DFT results

When the (11-20) WZ indium phosphide surface (4.2 Å film) is calculated with DFT-PBE, the calculated smallest valence-to-conduction band gap at the same k-point is 2.032 eV. Experiment gives InP (P63mc) a band gap of 1.42 eV (nanostructure, 300 K, photoluminescence). When a neutral Ga-site vacancy (V$_{Ga}$) (site 2 of 5) in Ga$_5$AlP$_4$As$_2$ [P3m1] (36-atom cell) is calculated with WC (remark: doubtful), the total magnetic moment per cell is 0.123 μB and the highest spin magnetic moment among all atomic sites is 0.024 μB. When the (010) wurtzite-derived magnesium germanium nitride surface (10.0 Å film) is calculated with DFT-PBEsol, the E$_{surf}$ is 1.81 J m⁻². When the (11-20) Zn$_2$SeTe surface [P3m1] (6.3 Å film) is calculated with r2SCAN+D3(BJ) (remark: doubtful: it includes the strain energy of another functional's geometry), the E$_{surf}$ is 0.43 J m⁻².